{"formula": "copper silicofluoride (CuSiF6)", "sg": "No. 2", "xc": "RS-DDH", "calculated maximum gap around the Fermi energy [eV]": 5.897, "calculated energy of the lowest unoccupied state relative to the highest occupied state [eV]": 5.897, "maximum spin magnetic moment on a single atom [Bohr magnetons]": 0.879}
{"formula": "Cs5F4Cl", "sg": "No. 12", "case": "neutral missing F atom (site 1 of 2), 30-atom supercell", "xc": "r²SCAN", "calculated maximum gap around the Fermi energy [eV]": 4.812, "calculated energy of the lowest unoccupied state relative to the highest occupied state [eV]": 0.582}
{"formula": "Al6P3As2Sb", "sg": "No. 8", "case": "neutral missing Al atom (site 1 of 6), 36-atom supercell", "xc": "HSE06", "remark": "doubtful", "calculated maximum gap around the Fermi energy [eV]": 0.435}
{"formula": "Co3C2Se2O10", "sg": "No. 12", "case": "Fe dopant on a Co site (site 1 of 2), substituted fraction x = 1/6", "xc": "HSE06", "remark": "doubtful", "calculated maximum gap around the Fermi energy [eV]": 2.714}
{"formula": "MgCdSTe", "sg": "No. 24", "case": "P dopant on a S site, substituted fraction x = 1/8", "xc": "HSE06", "calculated maximum gap around the Fermi energy [eV]": 1.915, "calculated energy of the lowest unoccupied state relative to the highest occupied state [eV]": 0.000}
{"formula": "Hf2PtSe4Te2", "case": "neutral Te on the Se site (site 2 of 4) in a sheet, 27-atom supercell", "xc": "HSE06", "calculated maximum gap around the Fermi energy [eV]": 0.762, "calculated energy of the lowest unoccupied state relative to the highest occupied state [eV]": 0.762}
{"formula": "ordered Sc0.5Ga0.5N", "sg": "No. 166", "case": "neutral missing Sc atom, 28-atom supercell", "xc": "HSE06", "calculated maximum gap around the Fermi energy [eV]": 2.004, "calculated energy of the lowest unoccupied state relative to the highest occupied state [eV]": 0.000, "total spin magnetic moment of the cell [Bohr magnetons]": 3, "maximum spin magnetic moment on a single atom [Bohr magnetons]": 0.313}
{"formula": "YSc2In3N6", "sg": "No. 123", "case": "neutral missing Y atom, 48-atom supercell", "xc": "DD-PBE0", "calculated maximum gap around the Fermi energy [eV]": 0.988, "calculated energy of the lowest unoccupied state relative to the highest occupied state [eV]": 0.000, "total spin magnetic moment of the cell [Bohr magnetons]": 1, "maximum spin magnetic moment on a single atom [Bohr magnetons]": 0.101}
{"formula": "potassium hexachloromanganate(II) (K4MnCl6)", "sg": "No. 229", "case": "Br dopant on a Cl site, substituted fraction x = 1/18", "xc": "DD-r2SCANH", "calculated maximum gap around the Fermi energy [eV]": 6.791, "calculated energy of the lowest unoccupied state relative to the highest occupied state [eV]": 6.791, "total spin magnetic moment of the cell [Bohr magnetons]": 15, "maximum spin magnetic moment on a single atom [Bohr magnetons]": 4.688}
{"formula": "silver metaborate (AgBO2)", "sg": "No. 12", "case": "neutral missing O atom (site 1 of 2), 32-atom supercell", "xc": "ωB97X", "calculated maximum gap around the Fermi energy [eV]": 6.999, "calculated energy of the lowest unoccupied state relative to the highest occupied state [eV]": 6.999}
{"formula": "Sr2CaMoO6", "sg": "P21/c", "case": "V substituting for Mo, 1 in 4", "xc": "HSE06", "calculated maximum gap around the Fermi energy [eV]": 2.454, "calculated energy of the lowest unoccupied state relative to the highest occupied state [eV]": 1.042, "total spin magnetic moment of the cell [Bohr magnetons]": 1, "maximum spin magnetic moment on a single atom [Bohr magnetons]": 0.273, "experiment": "undoped Sr2CaMoO6 (P21/c): band gap = 2.7 eV (powder, diffuse reflectance)"}
{"formula": "V4HfTiO10", "sg": "No. 38", "case": "N dopant on an O site (next to 1 Hf and 2 V), substituted fraction x = 1/30", "xc": "r²SCAN", "calculated maximum gap around the Fermi energy [eV]": 0.284, "calculated energy of the lowest unoccupied state relative to the highest occupied state [eV]": 0.284}
{"formula": "orthorhombic BeSiN2", "sg": "Pna21", "case": "Sb substituting for Be, 1 in 8", "xc": "optB86b-vdW", "remark": "doubtful: the moment doesn't fit the electron count, so bands are partly filled on this k-mesh", "calculated maximum gap around the Fermi energy [eV]": 2.008, "calculated energy of the lowest unoccupied state relative to the highest occupied state [eV]": 0.000}
{"formula": "NaTl3Cu4Te2O12", "sg": "No. 12", "case": "Zn dopant on a Tl site (site 2 of 2), substituted fraction x = 1/6", "xc": "r²SCAN", "remark": "not the ground state", "calculated maximum gap around the Fermi energy [eV]": 0.875, "calculated energy of the lowest unoccupied state relative to the highest occupied state [eV]": 0.000}
{"formula": "cubic perovskite strontium titanium trioxide", "case": "Gd dopant on a Ti site, 7.14% Gd-doped", "xc": "HSE06", "remark": "doubtful: the cells may differ in a second way, such as a distortion that only some of them made, so their differences needn't come from the stated change", "calculated maximum gap around the Fermi energy [eV]": 3.468, "experiment": "undoped SrTiO3 (Pm-3m): band gap = 3.2 eV (bulk)"}
{"formula": "Sr2TeBr2", "sg": "No. 166", "case": "neutral Br on the Te site, 35-atom supercell", "xc": "r2SCAN+D3(BJ)", "calculated maximum gap around the Fermi energy [eV]": 3.395, "calculated energy of the lowest unoccupied state relative to the highest occupied state [eV]": 0.000}